PBEsol gives Nb1 O8 Ti1 V2 (Pm) (uniaxially strained by +3% along [001]) a cell length a of 5.762 angstrom, a b of 3.819 angstrom, a c lattice constant of 9.022 angstrom, a theoretical density of 3.100 g/cm^3, an avg. NN distance r_NN of 1.846 angstrom and a minimum first-shell distance around Nb of 1.839 angstrom. PBE+D3(BJ) gives TaMoS2Se2 (P3m1) (at 3 GPa) a cell length a of 3.258 angstrom, a c lattice constant of 11.98 angstrom, a theoretical density of 7.523 g/cm^3, an avg. NN distance r_NN of 2.464 angstrom, a minimum first-shell distance around S of 2.407 angstrom and a first-shell S bond distance (max.) of 2.437 angstrom. PBEsol predicts that Ba2 Cu2 P1 Sb1 (P-6m2) ((0001)-plane biaxial strain: +2%) has a cell length a of 4.435 angstrom, a c lattice constant of 9.205 angstrom, a theoretical density of 5.872 g/cm^3, an avg. NN distance r_NN of 2.825 angstrom, a minimum first-shell distance around Ba of 3.354 angstrom and a first-shell Ba bond distance (max.) of 3.534 angstrom. PBEsol gives O6 Sr1 Ti2 Zr1 (P4/mmm) a cell length a of 3.859 angstrom, a c lattice constant of 7.649 angstrom, a theoretical density of 5.402 g/cm^3, an avg. NN distance r_NN of 2.060 angstrom, a minimum first-shell distance around Sr of 2.729 angstrom and a first-shell Sr bond distance (max.) of 2.864 angstrom. r²SCAN predicts that Ge1 O4 Sn1 (P321) has a cell length a of 5.368 angstrom, a c lattice constant of 9.858 angstrom, a theoretical density of 3.448 g/cm^3, an avg. NN distance r_NN of 1.815 angstrom, a minimum first-shell distance around O of 1.721 angstrom and a first-shell O bond distance (max.) of 1.942 angstrom. PBE predicts that ferroelectric LiTaO₃ (uniaxially strained by -1.5% along [11-20]) has a cell length a of 5.182 angstrom, a c lattice constant of 13.97 angstrom, a theoretical density of 7.296 g/cm^3, an avg. NN distance r_NN of 1.942 angstrom, a minimum first-shell distance around Ta of 1.914 angstrom and a first-shell Ta bond distance (max.) of 2.110 angstrom. Experimentally, unstrained LiTaO3 (R3c) has a = 5.154, c = 13.781 Å (single crystal, 298 K, congruent composition). Experimentally, unstrained LiTaO3 (trigonal, R3c) has a density of 7.45 g/cm³ (single crystal, 298 K). PBEsol gives Ba1 O6 Pb1 Zr2 (Pmm2) ((100)-plane biaxial strain: +1.5%) a cell length a of 4.120 angstrom, a b of 8.435 angstrom, a c lattice constant of 4.259 angstrom, a theoretical density of 6.988 g/cm^3, an avg. NN distance r_NN of 2.176 angstrom and a minimum first-shell distance around O of 2.001 angstrom. PBEsol predicts that Au1 Bi1 Te2 (P3m1) has a cell length a of 4.588 angstrom, a c lattice constant of 7.781 angstrom, a theoretical density of 7.741 g/cm^3 and an avg. NN distance r_NN of 2.801 angstrom. PBE predicts that Mg1 O6 Sc2 Si1 (P-6m2) (P = 3 GPa) has a cell length a of 3.334 angstrom, a c lattice constant of 11.16 angstrom, a theoretical density of 3.683 g/cm^3, an avg. NN distance r_NN of 1.877 angstrom and an average distance from the Sc site to its 3 nearest neighbors of 2.016 angstrom. r²SCAN predicts that Ge3 Si3 V1 W2 (I4mm) has a cell length a of 3.243 angstrom, a c lattice constant of 23.96 angstrom, a theoretical density of 9.501 g/cm^3 and an avg. NN distance r_NN of 2.591 angstrom. PBE+D3(BJ) gives 4H-SnS₂ (P6₃mc) ((0001)-plane biaxial strain: +0.8%) a cell length a of 3.698 angstrom, a c lattice constant of 11.58 angstrom, a theoretical density of 4.428 g/cm^3, an avg. NN distance r_NN of 2.591 angstrom, a minimum first-shell distance around S of 2.590 angstrom and a first-shell S bond distance (max.) of 2.592 angstrom. In the lab, unstrained SnS2 (4-layer polytype, P63mc) shows a = 3.647, c = 11.811 Å. In the lab, unstrained SnS2 (hexagonal, P-3m1) shows a density of 4.5 g/cm³. PBE predicts that Ge1 Pb1 Rh6 (P-6m2) has a cell length a of 5.642 angstrom, a c lattice constant of 4.462 angstrom, a theoretical density of 12.11 g/cm^3 and an avg. NN distance r_NN of 2.736 angstrom. PBEsol gives α-cristobalite SiO₂ (P4₁2₁2) a cell length a of 5.031 angstrom, a c lattice constant of 7.015 angstrom, a theoretical density of 2.247 g/cm^3, an avg. NN distance r_NN of 1.619 angstrom, a minimum first-shell distance around Si of 1.619 angstrom and a first-shell Si bond distance (max.) of 1.619 angstrom. Experimentally, it has a = 4.97, c = 6.94 Å (low-cristobalite) and a density of 2.26 g/cm³ (cristobalite, X-ray density, phase in fly ash sintered at 1200 C, X-ray diffraction). PBE+D3(BJ) predicts that H4 Mg1 O4 Zn1 (P2/m) ((100)-plane biaxial strain: +1.2%) has a cell length a of 4.543 angstrom, a b of 3.221 angstrom, a c lattice constant of 5.574 angstrom, a theoretical density of 3.210 g/cm^3, an avg. NN distance r_NN of 1.203 angstrom and a minimum first-shell distance around H of 0.973 angstrom. PBEsol predicts that In1 N2 Sc1 (C2/m) ((001)-plane biaxial strain: -0.75%) has a cell length a of 10.61 angstrom, a b of 3.208 angstrom, a c lattice constant of 5.596 angstrom, a theoretical density of 6.626 g/cm^3, an avg. NN distance r_NN of 2.241 angstrom and a minimum first-shell distance around Sc of 2.211 angstrom. PBE gives Mo2 Ru3 (R-3m) ((10-10)-plane biaxial strain: +2%) a cell length a of 2.722 angstrom, a c lattice constant of 34.33 angstrom, a theoretical density of 10.99 g/cm^3, an avg. NN distance r_NN of 2.722 angstrom, a minimum first-shell distance around Ru of 2.722 angstrom and a first-shell Ru bond distance (max.) of 2.808 angstrom. PBE predicts that cubic SrVO₃ (Pm-3m) (P = 12 GPa) has a cell length a of 3.790 angstrom, a theoretical density of 5.689 g/cm^3, an avg. NN distance r_NN of 2.052 angstrom and an average distance from the Sr site to its 12 nearest neighbors of 2.680 angstrom. As measured, SrVO3 (cubic perovskite, Pm-3m) at ambient pressure has a = 3.84 Å. PBEsol predicts that Hf2Ti3VN6 (Cm) (+1.5% uniaxial strain along [001]) has a cell length a of 13.28 angstrom, a b of 3.033 angstrom, a c lattice constant of 6.168 angstrom, a theoretical density of 8.745 g/cm^3, an avg. NN distance r_NN of 2.085 angstrom and a minimum first-shell distance around Hf of 2.092 angstrom. PBE gives NiO (Fm-3m) (remark: not the ground state) a cell length a of 4.203 angstrom, a theoretical density of 6.682 g/cm^3, an avg. NN distance r_NN of 2.102 angstrom, a minimum first-shell distance around Ni of 2.102 angstrom and a first-shell Ni bond distance (max.) of 2.102 angstrom. Measurements on it find a = 4.177 Å (rock salt, 299 K, X-ray diffraction) and a density of 6.8 g/cm³ (crystallised). PBEsol gives Cd1 Mg3 S3 Se3 Zn2 (P31m) (uniaxially strained by -1.2% along [0001]) a cell length a of 7.055 angstrom, a c lattice constant of 6.477 angstrom, a theoretical density of 3.861 g/cm^3, an avg. NN distance r_NN of 2.407 angstrom, a minimum first-shell distance around Se of 2.437 angstrom and a first-shell Se bond distance (max.) of 2.621 angstrom. r²SCAN gives Ge2 Sb2 Te5 (Cm) a cell length a of 13.59 angstrom, a b of 6.083 angstrom, a c lattice constant of 9.586 angstrom, a theoretical density of 5.954 g/cm^3, an avg. NN distance r_NN of 2.817 angstrom and an interaxial angle β in the conventional cell of 133.7 deg. In experiments on Ge2 Sb2 Te5 (trigonal, P-3m1), the density is 6.35 g/cm³ (single crystal, X-ray density). rev-vdW-DF2 gives 2H-PbI2 (P-3m1) (-3% biaxial strain in the (0001) plane) a cell length a of 4.434 angstrom, a c lattice constant of 7.230 angstrom, a theoretical density of 6.218 g/cm^3, an avg. NN distance r_NN of 3.232 angstrom, a minimum first-shell distance around I of 3.232 angstrom and a first-shell I bond distance (max.) of 3.232 angstrom. Measurements on unstrained PbI2 (P-3m1) find a = 4.54 Å. Measurements on unstrained PbI2 (hexagonal, layered, P-3m1) find a density of 6.2 g/cm³. r²SCAN gives double perovskite LiSr₂ReO₆ (Fm-3m) a cell length a of 7.848 angstrom, a theoretical density of 6.382 g/cm^3 and an avg. NN distance r_NN of 2.069 angstrom. PBE predicts that Cu1 O1 Te1 Y1 (P3m1) has a cell length a of 4.006 angstrom, a c lattice constant of 6.178 angstrom, a theoretical density of 5.726 g/cm^3 and an avg. NN distance r_NN of 2.253 angstrom. PBE predicts that Ti3SnS8 (P-4m2) (at 20 GPa) has a cell length a of 4.068 angstrom, a c lattice constant of 11.84 angstrom, a theoretical density of 4.397 g/cm^3, an avg. NN distance r_NN of 2.355 angstrom, a minimum first-shell distance around S of 2.305 angstrom and a first-shell S bond distance (max.) of 2.453 angstrom. PBEsol predicts that N2 Nb1 Ru1 (P-6) has a cell length a of 5.114 angstrom, a c lattice constant of 5.710 angstrom, a theoretical density of 8.551 g/cm^3, an avg. NN distance r_NN of 2.013 angstrom, a minimum first-shell distance around Nb of 2.129 angstrom and a first-shell Nb bond distance (max.) of 2.155 angstrom. PBEsol gives CoNi3Ge2Si2 (P4mm) (-1.6% uniaxial strain along [001]) a cell length a of 4.511 angstrom, a c lattice constant of 4.685 angstrom, a theoretical density of 7.602 g/cm^3, an avg. NN distance r_NN of 2.316 angstrom, a minimum first-shell distance around Ni of 2.277 angstrom and a first-shell Ni bond distance (max.) of 2.708 angstrom. r²SCAN gives Al3 Cu2 Pt1 (Fmm2) (P = 4.5 GPa) a cell length a of 4.603 angstrom, a b of 8.293 angstrom, a c lattice constant of 8.567 angstrom, a theoretical density of 8.187 g/cm^3, an avg. NN distance r_NN of 2.421 angstrom and a minimum first-shell distance around Al of 2.421 angstrom. PBE predicts that O3 Pb1 Ti1 (I4/mcm) (P = 4 GPa) has a cell length a of 5.563 angstrom, a c lattice constant of 7.898 angstrom, a theoretical density of 8.235 g/cm^3, an avg. NN distance r_NN of 2.116 angstrom, a minimum first-shell distance around O of 1.972 angstrom and a first-shell O bond distance (max.) of 1.975 angstrom. As measured, O3 Pb1 Ti1 (P4mm) at ambient pressure has a density of 7.9 g/cm³ (single crystal). PBE gives Ge1 Ru2 Si1 (P4/mmm) a cell length a of 4.225 angstrom, a c lattice constant of 2.987 angstrom, a theoretical density of 9.432 g/cm^3 and an avg. NN distance r_NN of 2.587 angstrom. PBE predicts that FeNi2 (Cmmm) (-0.75% biaxial strain in the (100) plane) has a cell length a of 3.566 angstrom, a b of 10.59 angstrom, a c lattice constant of 3.531 angstrom, a theoretical density of 8.631 g/cm^3, an avg. NN distance r_NN of 2.490 angstrom and a minimum first-shell distance around Fe of 2.486 angstrom. Experiment gives unstrained FeNi2 (awaruite, Pm-3m) a density of 8.1 g/cm³ (natural mineral, specific gravity, minor Co, S and SiO2). PBE gives GeSi4 (R3m) a cell length a of 3.903 angstrom, a c lattice constant of 47.76 angstrom, a theoretical density of 2.925 g/cm^3, an avg. NN distance r_NN of 2.376 angstrom, a minimum first-shell distance around Ge of 2.401 angstrom and a first-shell Ge bond distance (max.) of 2.425 angstrom.